{"formula": "Sb2Te3", "case": "atomically thin sheet, under an in-plane biaxial strain of -1%", "xc": "LDA", "ionization potential [eV]": 5.0}
{"formula": "NbRuBa2O6", "sg": "P4/mmm", "case": "uniaxially strained by +1% along [110]", "xc": "PBEsol", "density of states within about 0.2 eV of the Fermi level [states/eV per atom]": 0.329, "spin polarisation near the Fermi level [%]": -14.22, "largest spin moment on one atom [μB]": 0.726, "energy relative to the unstrained cell [meV/atom]": 0.946, "uniaxial stress, positive in tension [GPa]": 2.425}
{"formula": "WCu2Li2S4", "sg": "I-42m", "xc": "PET-OMat-S (machine-learned potential)", "elastic constant C44 [GPa]": 24.68}
{"formula": "15R-ZnS", "sg": "R3m", "case": "-3.6% uniaxial strain along [11-20]", "xc": "PBE", "volume [Å³/atom]": 20, "experimental value": "unstrained ZnS (15-layer polytype, R3m): volume 19.85 Å³/atom (diffraction)"}
{"formula": "Nb3TaN4", "sg": "R-3m", "case": "P = 4 GPa", "xc": "PBE", "volume [Å³/atom]": 11}
{"formula": "β-Si3N4", "xc": "r²SCAN0", "calculated smallest direct gap [eV]": 7.153, "experimental value": "Si3N4 (cubic spinel, Fd-3m): band gap 4.8 eV (powder, soft X-ray absorption and emission spectroscopy)"}
{"formula": "Ni2YSi2", "sg": "I4/mmm", "case": "ε_biax = +2.25% in the (001) plane, all other strains zero", "xc": "MACE-MPA-0 (machine-learned potential)", "energy relative to the unstrained cell [meV/atom]": 12.01, "mean in-plane stress, positive in tension [GPa]": 5.397}
{"formula": "ZrHfO4", "sg": "Pc", "case": "biaxially strained by +0.5% in the (100) plane", "xc": "PBE", "longest distance from Zr to its first shell of neighbours [Å]": 2.310, "strain normal to the (100) plane [%]": -0.318}
{"formula": "GaSe", "sg": "P6_3/mmc", "case": "keeping the GaTe lattice", "xc": "HSE06", "calculated band gap [eV]": 0.6, "experimental value": "unstrained GaSe (phase not stated): band gap 2.0 eV (approximate value)"}
{"formula": "AlGa3P3Sb", "sg": "Pmm2", "case": "keeping the Ga3AlAs3Sb lattice", "xc": "LDA", "shear modulus (Hill average) [GPa]": 42.47, "Young's modulus (Hill average) [GPa]": 100.4}
{"formula": "SnGeSi2O8", "sg": "Pmmm", "case": "strained +1.5% in shear between [100] and [001]", "xc": "SevenNet-0 (machine-learned potential)", "energy relative to the unstrained cell [meV/atom]": 0.664, "shear stress [GPa]": 1.472}
{"formula": "InBSeF4", "sg": "F-43m", "xc": "PBEsol", "volume [Å³/atom]": 13}
{"formula": "InGa3N4", "sg": "Cm", "xc": "MACE-MPA-0 (machine-learned potential)", "bulk modulus [GPa]": 141}
{"formula": "BiSbSe3", "sg": "Cc", "case": "ε_biax = +2% in the (100) plane, all other strains zero", "xc": "PET-OMAD-S (machine-learned potential)", "remark": "doubtful: it relaxed to a cell whose proportions differ from the given one's by over 8%", "energy relative to the unstrained cell [meV/atom]": 4.885, "mean in-plane stress, positive in tension [GPa]": 1.282}
{"formula": "kappa-carbide AlFe3C", "case": "ε_biax = -2.25% in the (110) plane, all other strains zero", "xc": "PBEsol", "mean distance to the nearest neighbour [Å]": 1.973, "shortest distance from Fe to its first shell of neighbours [Å]": 1.815, "longest distance from Fe to its first shell of neighbours [Å]": 1.836}
{"formula": "Al2PAs", "sg": "R3m", "case": "biaxially strained by -1.5% in the (0001) plane", "xc": "HSE06@PBE", "calculated smallest direct gap [eV]": 2.966}
{"formula": "B2 NiAl", "sg": "Pm-3m", "xc": "SevenNet-l3i5 (machine-learned potential)", "bulk modulus [GPa]": 163, "experimental value": "bulk modulus 166 GPa"}
{"formula": "SnCdO3", "sg": "Cm", "xc": "SevenNet-0 (machine-learned potential)", "formation energy [eV/atom]": -1.4}
{"formula": "TiZr2HfSe8", "sg": "P-42m", "xc": "PBE", "volume [Å³/atom]": 24}
{"formula": "ThSb", "sg": "Pm-3m", "xc": "PBEsol", "remark": "without LO-TO splitting", "highest zone-center phonon [cm-1]": 123}
{"formula": "ZrC", "sg": "P63/mmc", "case": "started as P63/mmc", "xc": "PET-OMat-S (machine-learned potential)", "energy relative to the rocksalt structure [meV/atom]": 183.2}
{"formula": "SnZn2GeO6", "sg": "R3", "xc": "HSE06@PBE", "remark": "doubtful: the step to a band edge, which was taken from another method's bands, may not hold here", "calculated band gap [eV]": 2.9}
{"formula": "V2NdPbO5", "sg": "P4/mmm", "xc": "PBEsol", "density [g/cm³]": 8.265, "mean distance to the nearest neighbour [Å]": 2.080, "lattice constant a [Å]": 3.842, "lattice constant c [Å]": 7.259, "mean distance from the Pb site to its 12 nearest neighbours [Å]": 2.787}
{"formula": "Sn2ZnMgO6", "sg": "Pm", "case": "uniaxially strained by +1% along [010]", "xc": "vdW-DF", "remark": "doubtful", "hole mass (harmonic mean over directions) [m_e]": 0.945}
{"formula": "Mo3WS8", "sg": "Imm2", "xc": "rev-vdW-DF2", "calculated band gap [eV]": 0.9}
{"formula": "WSSe", "sg": "P-6m2", "xc": "r²SCAN+D3(BJ)", "volume [Å³/atom]": 19}
{"formula": "TiZrS4", "sg": "P-4m2", "xc": "RPBE", "calculated band gap [eV]": 0.3}
{"formula": "hexagonal TiBaO3", "case": "uniaxially strained by +2% along [1-100]", "xc": "rigid-ion Morse (force field)", "volume [Å³/atom]": 13, "experimental value": "unstrained TiBaO3 (P63/mmc): volume 13.21 Å³/atom (296 K, diffraction)"}
{"formula": "Ag6AlSb", "sg": "Pmm2", "case": "+1% uniaxial strain along [010]", "xc": "vdW-DF-C09", "density of states within about 0.2 eV of the Fermi level [states/eV per atom]": 0.278}
{"formula": "NbN", "sg": "Fm-3m", "case": "at 5 GPa", "xc": "rev-vdW-DF2", "mean Fermi velocity [10⁵ m/s]": 8.702}
{"formula": "PtAg3", "sg": "Pm-3m", "xc": "AM05", "volume [Å³/atom]": 16}
{"formula": "Pt", "xc": "vdW-DF", "density of states at the Fermi level [states/eV per atom]": 2.288, "mean Fermi velocity [10⁵ m/s]": 3.531, "elastic constant C11 [GPa]": 233.0, "elastic constant C12 [GPa]": 192.0, "elastic constant C44 [GPa]": 52.38, "experimental value": "C11 348.7 GPa (single crystal, 300 K, inelastic X-ray scattering), C12 251 GPa (cubic, single crystal, 298 K), C44 76.5 GPa (fcc)"}